Computed values

PET-OMat-S (machine-learned potential) predicts that a nanosheet of SnSSe has a formation energy of -0.4 eV/atom.

r²SCAN gives Na5LiTe6 (P-62m) (remark: doubtful: it includes the strain energy of another functional's geometry) a formation energy of -0.8 eV/atom.

r²SCAN gives rhombohedral GeZrO₄ (No. 166) (remark: doubtful: it includes the strain energy of another functional's geometry) a formation energy of -2.4 eV/atom.

LDA gives tetragonal PbZnO₂ (No. 99) (remark: doubtful: it includes the strain energy of another functional's geometry) a formation energy of -1.3 eV/atom.

LDA gives CeFeIrP2 (I-4m2) a formation energy of -1.0 eV/atom.

GGA-PBE predicts that rhombohedral Zn₄CdSe₅ (No. 160) (remark: doubtful: it includes the strain energy of another functional's geometry) has a formation energy of -0.7 eV/atom.

GGA-PBE predicts that cubic InAg₂Ge (No. 225) has a formation energy of 0.1 eV/atom.

PBE+D3(BJ) gives trigonal Al₄Se₃S (No. 156) a formation energy of -0.7 eV/atom.

MACE-MPA-0 (machine-learned potential) gives trigonal CaAl₂Si₂O₈ (CAS2) (No. 165) a formation energy of -3.2 eV/atom. Experimentally, CaAl2Si2O8 (anorthite, P-1) has a formation enthalpy of -1009.2 kcal/mol (298 K).

GGA-PBEsol gives orthorhombic Ta₄Si₃Ge (No. 47) a formation energy of -0.3 eV/atom.

GGA-PBE gives monoclinic GaSc₃P₄ (No. 8) (remark: doubtful: it includes the strain energy of another functional's geometry) a formation energy of -0.8 eV/atom.

LDA gives trigonal Mo₃TiCN₃ (No. 156) a formation energy of -1.0 eV/atom.

LDA gives VB (Fm-3m) a formation energy of -0.5 eV/atom. When VB (Cmcm) is measured, the formation enthalpy is -33.1 kcal/mol (298 K).

LDA predicts that hexagonal HgKCO₃F (No. 187) has a formation energy of -1.7 eV/atom.

PET-OMat-S (machine-learned potential) predicts that a nanosheet of Bi₂PbTe₄ has a formation energy of -0.3 eV/atom.

PBE+D3(BJ) predicts that Mo4S5Se3 (P3m1) has a formation energy of -0.9 eV/atom.

PET-MAD-S 1.6+D3(BJ) (machine-learned potential) predicts that CdGa2S4 (Fd-3m) has a formation energy of -0.8 eV/atom.

MACE-MPA-0 (machine-learned potential) predicts that tetragonal TaZr₄C₅ (No. 139) has a formation energy of -0.8 eV/atom.

PET-OMat-S (machine-learned potential) gives rhombohedral FePt (No. 166) a formation energy of -0.1 eV/atom. Experiment gives FePt (P4/mmm) a formation enthalpy of -46 kJ/mol (high-temperature direct synthesis calorimetry).

GGA-PBE predicts that RuO2 (Fm-3m) (remark: doubtful: it includes the strain energy of another functional's geometry) has a formation energy of -0.8 eV/atom. As measured, RuO2 (P42/mnm) has a formation enthalpy of -72.8 kcal/mol (298 K).

r²SCAN gives tetragonal Cd₄SeTe₃ (No. 121) a formation energy of -0.6 eV/atom.

GGA-PBE gives hexagonal Ru₇Si₄ (No. 187) a formation energy of -0.2 eV/atom.

GGA-PBEsol gives orthorhombic Ir₂Mn₅Mo (No. 38) a formation energy of -0.1 eV/atom.

SevenNet-0 (machine-learned potential) gives cubic HfSiO₄ (hafnium(IV) silicate) (No. 216) a formation energy of -3.1 eV/atom. Experiment gives HfSiO4 (hafnon (zircon structure), I41/amd) a formation enthalpy of -2050.6 kJ/mol (298 K, drop solution calorimetry).

RPBE predicts that cubic MnGa (No. 221) (remark: not the ground state) has a formation energy of 0.0 eV/atom.

LDA gives cubic GeS₂ (germanium disulphide) (No. 205) a formation energy of -0.1 eV/atom. Experiment gives GeS2 (P21/c) a formation enthalpy of -125 kJ/mol (at 298 K, by fluorine bomb calorimetry).

GGA-PBEsol gives monoclinic Al₃GaSc₄N₈ (No. 6) a formation energy of -1.5 eV/atom.

GGA-PBEsol predicts that orthorhombic AuInO (No. 67) has a formation energy of -0.3 eV/atom.

SevenNet-l3i5+D3(BJ) (machine-learned potential) gives Hf2SnSiO8 (I-4m2) a formation energy of -2.8 eV/atom.

PET-MAD-S 1.6 (machine-learned potential) gives orthorhombic GaIn₃P₄ (No. 65) a formation energy of -0.1 eV/atom.

vdW-DF-cx predicts that tetragonal AlScLa₂O₆ (No. 124) (remark: doubtful: it includes the strain energy of another functional's geometry) has a formation energy of -3.6 eV/atom.

MACE-MPA-0 (machine-learned potential) gives a nanosheet of MnI₂ (manganous iodide) (remark: not the ground state) a formation energy of -0.6 eV/atom.